Computed values

We ran PBEsol on TaW7 [Im-3m] and found that its V/N is 16 Å³ per atom. When AlGaSb$_2$ [No. 156] is calculated with PBEsol (remark: without LO-TO splitting), the highest-frequency Γ mode without LO–TO splitting is 316 cm⁻¹. We ran PBEsol on Nb$_2$ZrB$_6$ [No. 166] and found that its DOS near E$_F$ (about ±0.4 eV) is 0.270 states/eV per atom, its G$_{VRH}$ is 225.1 GPa, its E$_{VRH}$ is 534.0 GPa, its highest zone-center phonon frequency of the computed cell is 803.6 cm⁻¹, its ΔE$_{mix}$ vs. P6/mmm ZrB$_2$ and P6/mmm NbB$_2$ is 1.709 meV per atom and its Hill-averaged Poisson ratio is 0.186. When hcp zinc (+1.2% biaxial strain in the (0001) plane) is calculated with PBEsol, the strain component in the direction normal to (0001) is -1.478 %. When SrGa2 [P6/mmm] is calculated with PBE, the DOS near E$_F$ (about ±0.2 eV) is 0.457 states/eV per atom and the ⟨v$_F$⟩ is 5.319 10⁵ m/s. We ran PBEsol on antifluorite lithium sulfide (+3% shear strain between [110] and [001]) and found that its bulk elastic modulus is 42 GPa. Experimentally, unstrained Li2S (Fm-3m) has a bulk modulus of 52 GPa. When MoHfC$_2$ [No. 115] is calculated with vdW-DF-cx, the formation energy from the elements is 0.0 eV/atom. We ran PET-OMat-S (machine-learned potential) on Si3NbN4 [Pm-3m] and found that its G$_{VRH}$ is 60.16 GPa, its E$_{VRH}$ is 161.5 GPa, its elastic stiffness coefficient c$_{11}$ is 305.9 GPa, its elastic stiffness coefficient c$_{12}$ is 103.7 GPa, its elastic stiffness coefficient c$_{44}$ is 41.90 GPa and its Hill-averaged Poisson ratio is 0.343. We ran r²SCAN on Ir2RhPt [P4mm] and found that its DOS near E$_F$ (about ±0.2 eV) is 1.015 states/eV per atom, its ⟨v$_F$⟩ is 5.082 10⁵ m/s, its G$_{VRH}$ is 169.7 GPa, its E$_{VRH}$ is 432.7 GPa, its elastic stiffness coefficient c$_{11}$ is 592.1 GPa and its elastic stiffness coefficient c$_{12}$ is 158.1 GPa. We ran WC on β-magnesium silicide (+0.8% uniaxial strain along [111]) (remark: doubtful: the gap is so narrow that the bands may be crossed or inverted) and found that its calculated bandgap energy is 0.1 eV. Experiment gives unstrained Mg2Si (cubic, Fm-3m) a band gap of 0.77 eV. We ran PBEsol on Au (gold) and found that its V/N is 17 Å³ per atom. Measurements on it find a volume of 16.96 Å³/atom (diffraction). We ran SevenNet-0 (machine-learned potential) on CrB-type niobium monoboride (+0.5% uniaxial strain along [010]) (remark: without LO-TO splitting) and found that its highest-frequency Γ mode without LO–TO splitting is 578 cm⁻¹.